Calculated properties

r2SCAN meta-GGA gives KInCl<sub>4</sub> [I4<sub>1</sub>/a, #88] a V/N of 30.2 Å3/atom.
DFT (PBEsol) predicts that In<sub>2</sub>AlGaS<sub>4</sub> [I-42m, #121] has a V/N of 22.2 Å3/atom.
r2SCAN meta-GGA predicts that Si<sub>2</sub>Ge<sub>3</sub>C [Imm2, #44] (at 20 GPa) has a V/N of 15.5 Å3/atom.
HSE06 hybrid DFT gives YSc<sub>2</sub>AlN<sub>4</sub> [Pmmm, #47] a V/N of 11.4 Å3/atom.
MACE-MPA-0 (machine-learned potential) gives Nb<sub>6</sub>C<sub>3</sub>N [R3, #146] a V/N of 12.9 Å3/atom.
r2SCAN meta-GGA gives SnHgZn3S3Te2 [Cm] a V/N of 25.9 Å3/atom.
AM05 gives Ni3Pb [I4/mmm] a V/N of 13.0 Å3/atom.
SevenNet-0+D3(BJ) (machine-learned potential) predicts that ordered Sr<sub>0.5</sub>Ca<sub>0.5</sub>I<sub>2</sub> [P2/m, #10] (-1% biaxial strain in the (100) plane) has a V/N of 41.1 Å3/atom.
MS1 predicts that double perovskite NaK<sub>2</sub>GaF<sub>6</sub> has a V/N of 14.2 Å3/atom.
DFT (PBEsol) gives BaV<sub>2</sub>O<sub>6</sub> [C222, #21] a V/N of 15.5 Å3/atom.
DFT (PBEsol) gives LaBS3 [C2/m] a V/N of 18.8 Å3/atom.
SevenNet-0 (machine-learned potential) predicts that Sc<sub>2</sub>TaNbO<sub>8</sub> [C2, #5] has a V/N of 11.4 Å3/atom.
MACE-MPA-0 (machine-learned potential) gives CaSnSb<sub>2</sub>O<sub>8</sub> [Cmmm, #65] a V/N of 12.9 Å3/atom.
DFT (PBEsol) predicts that La<sub>2</sub>Pd<sub>2</sub>PBiO<sub>2</sub> [P4mm, #99] has a V/N of 19.1 Å3/atom.
r2SCAN meta-GGA predicts that RbBaBi [P63/mmc] has a V/N of 42.5 Å3/atom.
PET-OMAD-S (machine-learned potential) predicts that Ca4H5F3 [P-43m] has a V/N of 13.0 Å3/atom.
r2SCAN meta-GGA predicts that RuSi [F-43m] has a V/N of 18.4 Å3/atom.
r2SCAN+SOC predicts that HfZrMoRh [P4mm, #99] (at 3 GPa) has a V/N of 17.5 Å3/atom.
HSE06+D3(BJ) gives W<sub>2</sub>SnS<sub>3</sub>Se<sub>3</sub> [Cm, #8] (+0.8% biaxial strain in the (001) plane) a V/N of 19.8 Å3/atom.
r2SCAN meta-GGA gives CsK<sub>3</sub>Pb<sub>4</sub>O<sub>6</sub> [R3, #146] a V/N of 23.2 Å3/atom.
rVV10 gives TlInCd2F4Cl2 [I4mm] a V/N of 21.7 Å3/atom.
HSE06 hybrid DFT gives A15 V<sub>3</sub>Ga a V/N of 13.3 Å3/atom.
HSE06 hybrid DFT predicts that SrZnInSi<sub>2</sub> [Imm2, #44] has a V/N of 21.8 Å3/atom.
r2SCAN meta-GGA gives GeSnS2 [C2/m] a V/N of 22.5 Å3/atom.
HSE06 hybrid DFT predicts that Au<sub>3</sub>In [Pmmn, #59] (-1.5% biaxial strain in the (001) plane) has a V/N of 18.2 Å3/atom. In the lab, unstrained Au3In (Pmmn) shows a volume of 17.98 Å³/atom (diffraction).
DFT (PBEsol) gives ordered Ba<sub>0.8</sub>Sr<sub>0.2</sub>O [I4/m, #87] a V/N of 19.9 Å3/atom.
r2SCAN+rVV10 predicts that Ge3La2S6 [R3m] has a V/N of 24.6 Å3/atom.
DFT-LDA gives beta-Ga<sub>2</sub>Se<sub>3</sub> [Cc, #9] (-0.8% biaxial strain in the (001) plane) a V/N of 23.6 Å3/atom. Experimentally, unstrained Ga2Se3 (Cc) has a volume of 24.56 Å³/atom (diffraction).
PET-OMat-S (machine-learned potential) predicts that MgAuPtAl [F-43m, #216] has a V/N of 16.1 Å3/atom.
HSE06 hybrid DFT gives MgBeGe<sub>2</sub>P<sub>4</sub> [I-4, #82] (-1% biaxial strain in the (110) plane) a V/N of 19.4 Å3/atom.
HSE06 hybrid DFT gives VW<sub>2</sub>MoSi<sub>8</sub> [Cmmm, #65] a V/N of 13.1 Å3/atom.
PET-OMAD-S (machine-learned potential) predicts that ordered Ge<sub>0.75</sub>Sn<sub>0.25</sub>O<sub>2</sub> [Pmmm, #47] has a V/N of 10.1 Å3/atom.